Computed values

Q: What does HSE06 give for La4RuAu (space group Cmmm)?
A: The average DOS within approximately ±0.2 eV of the Fermi level is 0.986 states/eV per atom.

Q: What does LDA give for Sc2LaCu (space group P4mm)?
A: The average DOS within approximately ±0.2 eV of the Fermi level is 1.637 states/eV per atom, the mean carrier speed at the Fermi energy is 2.045 10⁵ m/s and the highest spin magnetic moment among all atomic sites is 0.000 Bohr magnetons.

Q: What does PBEsol give for TiCuZnSn (space group Pmmm)?
A: The average DOS within approximately ±0.2 eV of the Fermi level is 0.423 states/eV per atom, the mean carrier speed at the Fermi energy is 4.770 10⁵ m/s, the G_VRH is 66.69 GPa, the Hill-averaged Young's modulus is 168.9 GPa, the ν_VRH is 0.266 and the longitudinal wave velocity of the polycrystalline aggregate is 5.153 km s⁻¹.

Q: What does LDA give for NiAu (space group P4/nmm) (at 2 GPa)?
A: The average DOS within approximately ±0.2 eV of the Fermi level is 1.183 states/eV per atom, the mean carrier speed at the Fermi energy is 2.190 10⁵ m/s, the spin polarization near the Fermi level is -58.79 % and the highest spin magnetic moment among all atomic sites is 0.449 Bohr magnetons.

Task: estimate the vdW-DF-C09 result for Ir2In3 (space group P-3m1).
Answer: average DOS within approximately ±0.2 eV of the Fermi level 0.597 states/eV per atom

Q: What does BLYP give for PdAuNiSn2 (space group P3m1)?
A: The average DOS within approximately ±0.2 eV of the Fermi level is 0.384 states/eV per atom.

Task: estimate the v2-sregTM result for CoCuIn3 (space group P3m1) (biaxially strained by +2% in the (11-20) plane).
Answer: average DOS within approximately ±0.2 eV of the Fermi level 0.398 states/eV per atom

Q: What does PBEsol give for CdScSe2 (space group R-3m)?
A: The average DOS within approximately ±0.2 eV of the Fermi level is 0.617 states/eV per atom, the mean carrier speed at the Fermi energy is 3.394 10⁵ m/s, the G_VRH is 29.68 GPa, the Hill-averaged Young's modulus is 75.79 GPa, the stiffness matrix element C11 is 101.1 GPa and the stiffness matrix element C12 is 32.04 GPa.

Task: estimate the HSE06 result for HfTiNbAu (space group P4mm).
Answer: average DOS within approximately ±0.2 eV of the Fermi level 0.763 states/eV per atom and mean carrier speed at the Fermi energy 4.747 10⁵ m/s

In experiments on unstrained Cu (Fm-3m), the plasma energy is 8.8 eV (by fitting optical data).
Task: estimate the r²SCAN+D3(BJ) result for fcc copper (uniaxial strain ε = -1% along [110]).
Answer: average DOS within approximately ±0.2 eV of the Fermi level 0.281 states/eV per atom, mean carrier speed at the Fermi energy 11.47 10⁵ m/s, unscreened plasma energy averaged over polarisation directions 9.379 eV, direction-averaged ρλ 6.462 10⁻¹⁶ Ω m², E(ε) − E(0) 0.580 meV atom⁻¹ and uniaxial normal stress (compression negative) -1.651 GPa

Q: What does r2SCAN give for Ru2Al (space group P-3m1) (on the lattice of Cu2Al)?
A: The average DOS within approximately ±0.2 eV of the Fermi level is 0.311 states/eV per atom, the spin polarization near the Fermi level is -24.25 % and the highest spin magnetic moment among all atomic sites is 1.410 Bohr magnetons.

Q: What does LDA give for C15 TiCo2 (shear strain of +1.8% between the [001] and [110] directions)?
A: The average DOS within approximately ±0.2 eV of the Fermi level is 1.395 states/eV per atom.

Task: estimate the r2SCAN result for Nb2RuCu (space group P4/mmm).
Answer: average DOS within approximately ±0.2 eV of the Fermi level 0.772 states/eV per atom and mean carrier speed at the Fermi energy 5.014 10⁵ m/s

Task: estimate the MS2 result for AlSc2In (space group Pmmm).
Answer: average DOS within approximately ±0.2 eV of the Fermi level 0.814 states/eV per atom and mean carrier speed at the Fermi energy 2.946 10⁵ m/s

Task: estimate the r²SCAN-L result for Zr2TaCN (space group C2).
Answer: average DOS within approximately ±0.2 eV of the Fermi level 0.344 states/eV per atom

Q: What does MS2 give for ZrCu4Al (space group F-43m)?
A: The average DOS within approximately ±0.2 eV of the Fermi level is 0.582 states/eV per atom.

Task: estimate the rMS-RPBEl result for Y3Ga (space group P4/mmm).
Answer: average DOS within approximately ±0.2 eV of the Fermi level 1.098 states/eV per atom and mean carrier speed at the Fermi energy 2.440 10⁵ m/s

Q: What does MN15-L give for W8NbMo (space group P-1) (remark: doubtful)?
A: The average DOS within approximately ±0.2 eV of the Fermi level is 0.443 states/eV per atom.

In the lab, unstrained Mn3Ge (Pm-3m) shows an ordered moment of 0.87 μB (powder, for Mn, saturation magnetisation per Mn).
Task: estimate the HSEsol result for L12 Mn3Ge (space group Pm-3m) (-2% biaxial strain in the (001) plane).
Answer: average DOS within approximately ±0.2 eV of the Fermi level 0.613 states/eV per atom, spin polarization near the Fermi level -59.18 % and highest spin magnetic moment among all atomic sites 4.209 Bohr magnetons

Q: What does HISS give for NbAg5 (space group P4/mmm)?
A: The average DOS within approximately ±0.2 eV of the Fermi level is 0.468 states/eV per atom.

Q: What does PBEsol give for MoPt2Au2 (space group P-3m1) (uniaxial [1-100] strain of +2%, laterally clamped)?
A: The average DOS within approximately ±0.2 eV of the Fermi level is 0.873 states/eV per atom, the E(ε) − E(0) is 5.701 meV atom⁻¹ and the uniaxial normal stress (compression negative) is 5.553 GPa.

Q: What does optB88-vdW give for In3Al2P2Bi3 (space group R3m) (at the lattice parameters of In3Al2P2Sb3)?
A: The average DOS within approximately ±0.2 eV of the Fermi level is 0.129 states/eV per atom.

Task: estimate the HSE06 result for Al4N3Sb (space group Pm).
Answer: average DOS within approximately ±0.2 eV of the Fermi level 0.152 states/eV per atom

Task: estimate the LDA result for HfScZnGa (space group F-43m).
Answer: average DOS within approximately ±0.2 eV of the Fermi level 0.406 states/eV per atom and mean carrier speed at the Fermi energy 3.140 10⁵ m/s

Q: What does optB88-vdW+SOC give for CrAu3 (space group Pm-3m)?
A: The average DOS within approximately ±0.2 eV of the Fermi level is 0.463 states/eV per atom, the highest spin magnetic moment among all atomic sites is 3.739 Bohr magnetons and the maximum absolute site-resolved orbital moment m_orb is 0.039 Bohr magnetons.

Task: estimate the r²SCAN+SOC result for V2Al (space group Fmmm).
Answer: average DOS within approximately ±0.2 eV of the Fermi level 0.781 states/eV per atom and mean carrier speed at the Fermi energy 3.310 10⁵ m/s

Q: What does r²SCAN+SOC give for Ti2NbRh3 (space group P4/mmm)?
A: The average DOS within approximately ±0.2 eV of the Fermi level is 0.959 states/eV per atom.

Task: estimate the r²SCAN+D3(BJ)-ATM result for ZrAuGa (space group C2/m).
Answer: average DOS within approximately ±0.2 eV of the Fermi level 0.655 states/eV per atom

Task: estimate the r2SCAN result for CaAg3Ga2 (space group Cmmm) (biaxially strained by +2% in the (001) plane).
Answer: average DOS within approximately ±0.2 eV of the Fermi level 0.341 states/eV per atom and mean biaxial stress (tension positive) 2.385 GPa

Q: What does LDA (VWN) give for Co2AlGe (space group P4/mmm) (at the lattice parameters of Co2AlSi)?
A: The average DOS within approximately ±0.2 eV of the Fermi level is 0.667 states/eV per atom, the mean carrier speed at the Fermi energy is 3.043 10⁵ m/s, the spin polarization near the Fermi level is -6.39 % and the highest spin magnetic moment among all atomic sites is 0.413 Bohr magnetons.

Q: What does r²SCAN+D3(BJ)-ATM+SOC give for W4Nb3 (space group R3m)?
A: The average DOS within approximately ±0.2 eV of the Fermi level is 0.500 states/eV per atom.

Q: What does PBEsol give for SrAgBi (space group I41md) (at 1 GPa)?
A: The average DOS within approximately ±0.2 eV of the Fermi level is 0.344 states/eV per atom.